First-principles data

Task: estimate the r2SCAN+D4 result for MnCu$_{6}$La$_{4}$S$_{10}$ (space group P$\bar{1}$) (remark: in its own antiferromagnetic order).
Answer: net magnetization 0.00 μB/atom

As measured, CdGeAs2 (I-42d) has an electronic permittivity of 12.405 (chalcopyrite, in the basal plane).
Task: estimate the r2SCAN+rVV10 with independent particles and HSE06's gap result for chalcopyrite CdGeAs2 (space group I-42d) (on the r2SCAN+rVV10 structure).
Answer: electronic part of the relative permittivity (ε$_{el}$) 13.2

Q: What does rev-vdW-DF2 give for Ta$_{2}$Tl$_{4}$S$_{11}$ (space group P$\bar{1}$)?
A: The theoretical band gap is 1.36 eV.

In experiments on Co2TiSn (Fm-3m), the volume is 13.96 Å³/atom (diffraction).
Q: What does revPBE+D3 give for Heusler Co2TiSn (space group Fm-3m)?
A: The average volume per atom is 13.4 Å3/atom.